[LDA (VWN)] half-Heusler NiMnSb: density of states within about 0.4 eV of the Fermi level = 0.321 states/eV per atom, largest spin moment on one atom = 3.516 μB; vs measured: ordered moment = 3.85 μB (for Mn, XMCD sum rules)